Pt3In7 (Im-3m)
functional: DFT (r2SCAN)
remark: doubtful
electronic density of states near the Fermi level (within about 0.4 eV): 0.271 states/eV per atom

NbWS₄ (P-6m2, hexagonal), neutral point defect V_{S} (next to 3 W), calculated in a cell of 24 atoms
functional: DFT (PBE)
electronic density of states near the Fermi level (within about 0.4 eV): 0.421 states/eV per atom

MnFeNi (P3m1)
functional: DFT (PBEsol)
electronic density of states near the Fermi level (within about 0.4 eV): 1.402 states/eV per atom
arithmetic mean of the Voigt and Reuss shear moduli: 143.1 GPa
isotropic Young's modulus in the Voigt–Reuss–Hill (VRH) scheme: 366.8 GPa
elastic stiffness c11: 525.1 GPa
elastic stiffness c12: 196.3 GPa
elastic stiffness c13: 130.0 GPa
measured: MnFeNi (alloy, Fm-3m): shear modulus 76.1 GPa (293 K)

Ti2TaNbB8 (Pmmm)
functional: AM05
electronic density of states near the Fermi level (within about 0.4 eV): 0.237 states/eV per atom

ZrTi2N3 (P-3m1), neutral B interstitial, 24-atom cell
functional: DFT-LDA
electronic density of states near the Fermi level (within about 0.4 eV): 0.373 states/eV per atom

Ge₇C (C2/m, monoclinic), neutral point defect V_{C}, calculated in a cell of 32 atoms
functional: DFT (PBEsol)
electronic density of states near the Fermi level (within about 0.4 eV): 0.173 states/eV per atom

Si3CGe2 (I-4m2)
functional: TPSS
electronic density of states near the Fermi level (within about 0.4 eV): 0.064 states/eV per atom

AlB2-type HfB₂ (P6/mmm, hexagonal), point defect Al_{B}, +1.6% biaxial strain in the (0001) plane, 1/16 doping
functional: LAK
electronic density of states near the Fermi level (within about 0.4 eV): 0.085 states/eV per atom

HfCrFe₂ (P4/mmm, tetragonal), point defect Zr_{Hf}, 25% Zr doping
functional: DFT (r2SCAN)
electronic density of states near the Fermi level (within about 0.4 eV): 1.014 states/eV per atom

CsOs₂O₆ (I4₁/amd, tetragonal), neutral point defect V_{Cs}, calculated in a cell of 36 atoms
functional: DFT (PBE)
electronic density of states near the Fermi level (within about 0.4 eV): 0.603 states/eV per atom

MoAl₂ (P4/mmm, tetragonal)
functional: DFT (r2SCAN)
electronic density of states near the Fermi level (within about 0.4 eV): 0.402 states/eV per atom

In₃B₂AlSb₆ (P2, monoclinic), point defect Si_{Sb} (next to 1 B), substitution level 1/12
functional: DFT (r2SCAN)
remark: doubtful
electronic density of states near the Fermi level (within about 0.4 eV): 0.163 states/eV per atom

Ru₃Ga (P6₃/mmc, hexagonal)
functional: DFT (PBE)
electronic density of states near the Fermi level (within about 0.4 eV): 1.315 states/eV per atom
electron spin polarization in an energy window around E_F: 3.06 %
largest local magnetic moment (spin contribution): 0.241 μ_B

dhcp Pd (P63/mmc), neutral H interstitial, 36-atom cell
functional: DFT (PBEsol)
electronic density of states near the Fermi level (within about 0.4 eV): 1.711 states/eV per atom

HfTi₃Si₂Ge₂ (Fmmm, orthorhombic)
functional: LDA (VWN)
electronic density of states near the Fermi level (within about 0.4 eV): 0.618 states/eV per atom

HfTiS₂Se₂ (Pm, monoclinic), neutral point defect Se_{S} (next to 2 Hf and 1 Ti), calculated in a cell of 24 atoms
functional: PBE+D3(BJ)
remark: doubtful
electronic density of states near the Fermi level (within about 0.4 eV): 0.208 states/eV per atom

Sn₂Si₄C₃Ge₃ (Cm, monoclinic)
functional: DFT (PBEsol)
electronic density of states near the Fermi level (within about 0.4 eV): 0.156 states/eV per atom

Ti₃Ni₄ (R-3, rhombohedral)
functional: DFT (PBE)
electronic density of states near the Fermi level (within about 0.4 eV): 0.918 states/eV per atom

NaCl-type ScC, neutral point defect Hᵢ, calculated in a cell of 54 atoms
functional: DFT (PBEsol)
electronic density of states near the Fermi level (within about 0.4 eV): 0.679 states/eV per atom

TaTi3Si4 (Pmmm), W substituting for Ta, 1 in 4
functional: DFT-LDA
electronic density of states near the Fermi level (within about 0.4 eV): 0.623 states/eV per atom

MnTe₂ (Pa-3, cubic), point defect Bi_{Te}, 6.25% Bi doping
functional: DFT (PBE)
electronic density of states near the Fermi level (within about 0.4 eV): 0.702 states/eV per atom
electron spin polarization in an energy window around E_F: -17.65 %
net magnetic moment of the simulation cell (spin only): 26.46 μ_B
largest local magnetic moment (spin contribution): 3.616 μ_B

CdSe (Fm-3m, cubic)
functional: PBEsol+D3
remark: doubtful
electronic density of states near the Fermi level (within about 0.4 eV): 0.183 states/eV per atom

AlB2-type YB₂, neutral point defect Oᵢ, calculated in a cell of 24 atoms
functional: DFT (PBEsol)
electronic density of states near the Fermi level (within about 0.4 eV): 0.288 states/eV per atom

RhCoAl2 (P4/mmm)
functional: DFT (PBE)
electronic density of states near the Fermi level (within about 0.4 eV): 0.354 states/eV per atom
electron spin polarization in an energy window around E_F: 18.82 %
largest local magnetic moment (spin contribution): 0.329 μ_B